Computed values

When La2NiAlO6 (P4/mmm) is calculated with vdW-DF-C09 (remark: doubtful), the maximum local spin moment is 0.206 μ_B.
We ran PBEsol on tetragonal MgCo4O5 (I-4, No. 82) and found that its maximum local spin moment is 2.513 μ_B.
We ran PBE on HfTi2VO8 (P2) (-2% uniaxial strain along [010]) and found that its maximum local spin moment is 0.882 μ_B.
When rhombohedral BaCu3Cr4O12 (R-3, No. 148) is calculated with PBE+U, the maximum local spin moment is 2.830 μ_B.
We ran r2SCAN+D3(BJ)-ATM on orthorhombic HfNbTi2O8 (Cmm2, No. 35) and found that its maximum local spin moment is 0.307 μ_B.
We ran PW91 on tetragonal ordered Ba0.5Ca0.5MnO3 (P4/mmm, No. 123) ((001) biaxial strain, ε = +1.5%) (remark: not the ground state) and found that its maximum local spin moment is 2.643 μ_B.
We ran PBE+U on tetragonal manganese tantalate (P4_2/mnm, No. 136) (at the lattice parameters of MgTa2O6) and found that its maximum local spin moment is 4.460 μ_B.
We ran PBE on cubic Mg3V2Ga (Fd-3m, No. 227) and found that its maximum local spin moment is 0.000 μ_B.
We ran PBE+U on monoclinic BiFeTa2O8 (Cm, No. 8) (+2% [010] uniaxial strain, lateral dimensions fixed) and found that its maximum local spin moment is 4.226 μ_B.
We ran LAK on tetragonal KMnBi (P4/nmm, No. 129) and found that its maximum local spin moment is 4.341 μ_B. Experiment gives KMnBi (P4/nmm) an ordered moment of 4.5 μB (powder, for Mn, 8.5 K, neutron diffraction).
When monoclinic Na2NiTiO4 (P2/m, No. 10) ((100) biaxial strain, ε = -0.75%) is calculated with HSE06, the maximum local spin moment is 1.692 μ_B.
When manganese aluminate spinel (Fd-3m, No. 227) is calculated with r2SCAN (remark: not the ground state), the maximum local spin moment is 4.460 μ_B. Experiment gives it an ordered moment of 3.58 μB (spinel, for Mn, 4.2 K, tetrahedral site, inversion 0.042, not corrected for inversion, neutron diffraction).
When orthorhombic CsCoSiO4 (Pna2_1, No. 33) is calculated with r2SCAN, the maximum local spin moment is 3.010 μ_B.
We ran r2SCAN on tetragonal Na2NiO2 (I4/mmm, No. 139) (remark: not the ground state) and found that its maximum local spin moment is 1.324 μ_B.
We ran PBE+U on orthorhombic CsFe3F10 (Pma2, No. 28) and found that its maximum local spin moment is 4.430 μ_B.
We ran HSE06 on orthorhombic Zr2WVO8 (Cmmm, No. 65) ((001) in-plane biaxial strain of -1.5%, no out-of-plane cell relaxation) and found that its maximum local spin moment is 2.208 μ_B.
We ran mBJ on cubic perovskite potassium nickel trifluoride (Pm-3m, No. 221) (uniaxial strain ∥ [110]: -1.2%) and found that its maximum local spin moment is 1.851 μ_B. In experiments on unstrained KNiF3 (cubic, Pm-3m), the ordered moment is 2.2 μB (for Ni, 4.2 K).
We ran PBE on Mn5FeAs4 (Cmc21) and found that its maximum local spin moment is 3.120 μ_B.
We ran PBEsol on orthorhombic Li12Mn4SO11 (Amm2, No. 38) (remark: not the ground state) and found that its maximum local spin moment is 2.896 μ_B.
When SrCaTiMnO6 (Pmmm) (+1.5% biaxial strain in the (001) plane) is calculated with PBEsol, the maximum local spin moment is 2.311 μ_B, the ΔE vs. the undeformed cell is 5.535 meV/atom and the mean in-plane stress σ_∥ (positive = tensile) is 5.304 GPa.
When monoclinic Mn5Cu4As4 (C2/m, No. 12) is calculated with PBE, the maximum local spin moment is 3.310 μ_B.
We ran PBE on rhombohedral Mn5Ni8Sn3 (R-3m, No. 166) and found that its maximum local spin moment is 3.600 μ_B.
We ran PW91 on monoclinic LuFe2O4 (C2/m, No. 12) ((001) biaxial strain, ε = -2%) and found that its maximum local spin moment is 3.610 μ_B.
We ran r2SCAN on monoclinic Li5Ni2Fe5O12 (C2, No. 5) and found that its maximum local spin moment is 4.080 μ_B.